Calculated properties

According to MACE-MPA-0 (machine-learned potential), CdMgZnO3 [Cm, No. 8] has a volume of 13.7 Å³/atom. According to Stillinger-Weber (force field), Cd4Se3S [P-43m, No. 215] has a volume of 27.0 Å³/atom. At the PET-MAD-S 1.6+D3(BJ) (machine-learned potential) level, antimony sulfide (Sb2S3) [R-3m, No. 166] shows a volume of 24.0 Å³/atom. In experiments on Sb2S3 (Pnma), the volume is 24.22 Å³/atom (128 K, diffraction). According to PBEsol, RbTlO [P4/nmm, No. 129] has a volume of 30.8 Å³/atom. According to PBE, SnCSi6 [R3m] has a volume of 19.1 Å³/atom. According to MACE-MPA-0 (machine-learned potential), CoNi4Al5 [P4/m, No. 83] has a volume of 11.9 Å³/atom. At the PBEsol level, Li2AgP [P63/mmc] shows a volume of 15.1 Å³/atom. At the LDA level, Mo2S3Se [Pm] shows a volume of 17.5 Å³/atom.